Calculations on tetragonal Sn2LaKO6 in P4/mmm, no. 123 ((110) in-plane biaxial strain of +1.5%) with PBEsol+D3(BJ) yield a theoretical band gap of 1.52 eV. Calculations on orthorhombic WNbMoTaN4 in Pmm2, no. 25 with r2SCAN yield a density of states within about 0.2 eV of the Fermi level of 0.383 states/eV per atom. With PBE, we obtain for monoclinic Si3C2 in Cm, no. 8 (+0.8% [010] uniaxial strain) a longest distance from Si to its first shell of neighbours of 2.392 Å and a mean transverse strain of -0.096 %. With MEAM (force field), we obtain for 4H-silicon carbide ((0001) in-plane biaxial strain of +0.75%) (remark: without LO-TO splitting) a top optical phonon of 1196 cm⁻¹. As measured, unstrained SiC (3-layer polytype, F-43m) has a highest zone-centre phonon of 795 cm⁻¹ (Raman). With HSE06, we obtain for monoclinic VZrSe4 in Pc, no. 7 a theoretical band gap of 0.00 eV. Calculations on spinel cadmium indate in Fd-3m, no. 227 with PBE yield a mean electron mass of 0.15 electron masses. With PBE, we obtain for rhombohedral Co2IrDy in R-3m, no. 166 a lattice constant a of 5.048 Å and a lattice constant c of 25.30 Å. Calculations on tetragonal ZrTiBa2O6 in P4/mmm, no. 123 (at 4.5 GPa) with LDA (remark: doubtful) yield a mean electron mass of 0.65 electron masses. With r2SCAN, we obtain for Cu2S in P43212 (+1% uniaxial strain along [110]) (remark: doubtful) a hole mass (harmonic mean over directions) of 1.001 m_e. In the lab, unstrained Cu2S (α, orthorhombic) shows a hole mass of 1.8 m_e. Calculations on monoclinic AgCrS2 (silver chromium disulfide) in C2/m, no. 12 ((001) in-plane biaxial strain of -1.2%) with MACE-MPA-0 (machine-learned potential) yield a volume of 19.8 Å³ per atom. Experiment gives unstrained AgCrS2 (R3m) a volume of 17.93 Å³/atom (4 K, diffraction). With PBE, we obtain for rhombohedral TaBiBa2O6 an energy relative to the C2/m structure of 0.40 meV/atom. With SevenNet-l3i5 (machine-learned potential), we obtain for rhombohedral Zr2NO in R-3m, no. 166 (at 2.5 GPa) a volume of 12.2 Å³ per atom. With PBE, we obtain for monoclinic SnSi4C in Cm, no. 8 a theoretical band gap of 0.00 eV. Calculations on In4BP4As in Imm2 with LDA yield an energy of formation of 0.00 eV per atom. Calculations on an ultrathin sheet of Sn2ZrHfSe8 (uniaxial Δa/a_0 = +1.2%, with a the shortest lattice vector) with PBEsol yield a lattice constant a of 7.566 Å, a lattice constant b of 13.22 Å, a mean distance to the nearest neighbour of 2.681 Å, a height between the outermost atoms of 3.161 Å, a shortest distance from Hf to its first shell of neighbours of 2.663 Å and a longest distance from Hf to its first shell of neighbours of 2.691 Å. With PBE+rVV10L, we obtain for an ultrathin sheet of MoReS4 (uniaxial strain ε_yy = -0.8%, y in-plane and ⊥ shortest lattice vector) a density of states within about 0.2 eV of the Fermi level of 0.503 states/eV per atom.